Calculated properties

formula & symmetry & case & theory & calculated electronic band gap [eV] & experimental value \\
\hline
GeHg$_{2}$SnO$_{5}$ & P3m1 & pressurized to 4.5 GPa & r2SCAN+rVV10 & 0.00 & - \\
Zn$_{3}$CdMg$_{2}$Te$_{6}$ & P3m1 & - & PBE+D3(BJ) & 1.13 & - \\
TiHf$_{2}$GeSi$_{4}$ & Pm & - & PBE & 0.00 & - \\
TiCaO$_{3}$ & P4mm & in the unit cell of SrTiO$_{3}$ & GW (G0W0@PBE) & 3.70 & unstrained TiCaO3 (perovskite, Pnma): band gap 3.5 eV (approximate) \\
SnCsIBr$_{2}$ perovskite & P4/mmm & uniaxial [110] strain of +2%, laterally clamped & B3LYP & 1.63 & unstrained SnCsIBr2 (phase not stated): optical gap 1.65 eV (Tauc plot) \\
SnHfGeSi$_{3}$N$_{8}$ & Pm & pressurized to 3 GPa & HSE06@PBE & 3.29 & - \\
KI & P63/mmc & at 1 GPa & GW (G0W0@PBE) & 6.14 & KI (rocksalt, Fm-3m) at ambient pressure: band gap 6.0 eV \\
AlGa$_{6}$InN$_{8}$ & P$\bar{4}$2m & (001) in-plane biaxial strain of -1.2% & HSE06@PBE & 2.59 & - \\
Al$_{3}$GaP$_{2}$As$_{2}$ & Pm & (001) in-plane biaxial strain of +2% & PBE & 1.33 & - \\
w-BN & - & uniaxial [0001] strain of +1% & GW (G0W0@PBE) & 6.69 & unstrained BN (adamantine): band gap 6.5 eV (300 K) \\
ordered Al$_{0.75}$In$_{0.25}$N & I4/mmm & - & HSE06@PBE & 3.51 & - \\
Ti$_{3}$Sr$_{2}$BaO$_{9}$ & P$\bar{3}$m1 & - & HSE06 & 3.27 & - \\
HgCdCs$_{2}$H$_{6}$ & Fm$\bar{3}$m & - & PBE & 0.00 & - \\
AgBiPCl & Pmn21 & - & r2SCAN+rVV10 & 0.76 & - \\
La$_{2}$O$_{2}$Se & P$\bar{3}$m1 & uniaxial [0001] strain of +1% & HSE06@PBE & 3.61 & - \\
PbSb2O6-type SrSb2O6 & P-31m & - & HSE06 & 4.67 & band gap 5.0 eV (powder, optical) \\
W$_{2}$TaS$_{3}$Se$_{3}$ & - & nanosheet & r2SCAN & 0.00 & - \\
Hf$_{2}$CaSrO$_{6}$ & I$\bar{4}$2m & in the unit cell of SrCaTi$_{2}$O$_{6}$ & HSE06 & 6.10 & - \\
Ti$_{2}$SrBaO$_{6}$ & Fm$\bar{3}$m & (001) in-plane biaxial strain of +1.2% & PBEsol & 1.75 & Ba0.5Sr0.5TiO3 (alloy, Pm-3m): optical gap 3.96 eV (film) \\
MgSiN$_{2}$ & R3m & - & HSEsol & 2.64 & MgSiN2 (wurtzite-type superstructure, orthorhombic, Pna21): band gap 5.6 eV (powder, X-ray absorption and emission spectroscopy) \\
perovskite CsCdF3 & - & -2% biaxial strain parallel to (001) & r2SCAN & 4.05 & - \\
CuAu$_{2}$Co & C2/m & (100) in-plane biaxial strain of +2% & r2SCAN & 0.00 & - \\
In2AlP2As & P3m1 & +3% biaxial strain in the (0001) plane, other dimensions held & GW (G0W0@PBE) & 0.86 & - \\
TaHfC$_{2}$ & R$\bar{3}$m & uniaxial [1$\bar{1}$00] strain of +0.8% & PBEsol & 0.00 & - \\